DFT results

Calculations on the (100) surface of RbKMgH4 [I4mm] (6.1 Å film) with r2SCAN yield a theoretical band gap of 2.92 eV.
With PBEsol, we obtain for the (110) tetragonal MgScNi surface [P4/mmm] (6.7 Å film) a theoretical band gap of 0.00 eV.
Calculations on the (11-20) rhombohedral Sr2IrZn surface [R3m] (10.8 Å film) with HSE06 yield a theoretical band gap of 0.00 eV.
With HSE06, we obtain for Ag2Al6AsP3Te4 [Fmm2] a theoretical band gap of 1.30 eV.
Calculations on tetragonal YNi2Cu4 [I4/mmm] with PBEsol yield a theoretical band gap of 0.00 eV.
With LDA, we obtain for monoclinic InSb5Se4Te5 [Cm] a theoretical band gap of 0.21 eV.
With HISS, we obtain for a (10-10) slab of Sc3Pt2Ga3 (about 12 Å thick (on the ordered crystal's own axes), with Ni for the outermost Pt) a theoretical band gap of 0.00 eV.
With HSE06, we obtain for cubic RuRhZnSn [F-43m] a theoretical band gap of 0.00 eV.
With HSE06, we obtain for monoclinic CsIBr [Cm] a theoretical band gap of 2.82 eV.
With r2SCAN+rVV10, we obtain for a sheet of Sb6SeTe8 [C2/m] (1 layer) a theoretical band gap of 0.79 eV.
With r2SCAN+rVV10, we obtain for the (010) monoclinic Y3Sc7 surface [C2/m] (9.4 Å film) a theoretical band gap of 0.00 eV.
Calculations on a sheet of Hf2Ti2Se5Te3 [Pm] (1 layer) with HSE06+D3(BJ) yield a theoretical band gap of 0.00 eV.
With revM06, we obtain for orthorhombic ordered CsK0.25Rb0.75HgTe [P222] a theoretical band gap of 3.69 eV.
With PBEsol, we obtain for the (110) half-Heusler TaIrGe surface (6.3 Å film) a theoretical band gap of 0.00 eV. In the lab, bulk TaIrGe (cubic half-Heusler (LiAlSi-type), F-43m) shows a band gap of 1.64 eV (ceramic, 300 K, UV-vis diffuse reflectance).
With HSE06, we obtain for tetragonal MgBeSn2As4 [I-4] a theoretical band gap of 1.24 eV.
With HSE06, we obtain for the (100) surface of Pd5Cu2Sb [I4/mmm] (8.1 Å film) a theoretical band gap of 0.00 eV.
With LDA (VWN), we obtain for a (010) slab of W2Ga2Al7 (about 12 Å thick (on the ordered crystal's own axes), with In for the outermost Ga) a theoretical band gap of 0.00 eV.
With LDA, we obtain for the (001) facet of monoclinic chromium tetraphosphide (CrP4) [C2/c] (10.6 Å film) a theoretical band gap of 0.00 eV.
With HSE06, we obtain for Heusler Co2MnGa [Fm-3m] a theoretical band gap of 0.00 eV. Experimentally, it has a band gap of 0 eV (L2_1 full Heusler, metallic, no gap).
With rMS-RPBEl, we obtain for RhPt [R-3m] a theoretical band gap of 0.00 eV.
With HSE06, we obtain for the (110) tetragonal NbRu3Co2Al4 surface [P4mm] (6.4 Å film) a theoretical band gap of 0.00 eV.
Calculations on the (001) orthorhombic La3Ni3Ge2 surface [Cmcm] (7.9 Å film) with HSE06 yield a theoretical band gap of 0.00 eV.
With r2SCAN, we obtain for Cu4Cd2SiGeSe4Te4 [P1] a theoretical band gap of 0.31 eV.
Calculations on the (001) facet of tetragonal manganese disilicide (MnSi2) [I4/mmm] (14.6 Å film) with LDA (VWN) yield a theoretical band gap of 0.00 eV.
Calculations on Al2MoO6 [P42/mnm] with HSE06 yield a theoretical band gap of 2.32 eV.
Calculations on the (001) tetragonal Y2HfN3 surface [I4/mmm] (14.1 Å film) with HSE06 yield a theoretical band gap of 0.00 eV.
Calculations on the (110) monoclinic Pt5B2 surface [C2/c] (9.0 Å film) with HSE06 yield a theoretical band gap of 0.00 eV.
With r2SCAN+rVV10, we obtain for a 2D slab of rhombohedral Lu2PbCl2 [R-3m] (1 layer) (remark: doubtful: the gap is so narrow that the bands may be crossed or inverted) a theoretical band gap of 0.07 eV.
Calculations on Sn2CdS3 [I4/mmm] with HSE06 yield a theoretical band gap of 0.00 eV.
Calculations on orthorhombic RuCo2NiPtAl5 [Amm2] with HSE06 yield a theoretical band gap of 0.00 eV.
Calculations on tetragonal ordered Hf2.5Zr0.5Cu5 [I4mm] with BLYP yield a theoretical band gap of 0.00 eV.
Calculations on double perovskite MgLa2IrO6 with HSE06 (remark: doubtful) yield a theoretical band gap of 1.21 eV.